DFT results

DFT (PBEsol) run on In2NiCu (P4/mmm), on the lattice of Mg2NiCu finished: density of states within about 0.2 eV of the Fermi level = 0.234 states/eV per atom, mean Fermi velocity = 10.34 10⁵ m/s, Drude plasma energy (mean over directions) = 6.919 eV, Drude plasma energy (in the basal plane) = 7.059 eV, Drude plasma energy (along c) = 6.628 eV, resistivity times mean free path, ρλ (mean over directions) = 11.14 10⁻¹⁶ Ω m²
DFT-LDA run on NaAgYInI6 (R3) finished: energy of formation = -1.31 eV per atom
DFT-LDA run on Rb3AuSeS (R3c) finished: hole mass (harmonic mean over directions) = 3.187 m_e
PET-OMAD-S (machine-learned potential) run on alpha-Li₂O finished: bulk modulus = 79 GPa [experiment: bulk modulus = 82 GPa (300 K, from elastic constants by inelastic neutron scattering)]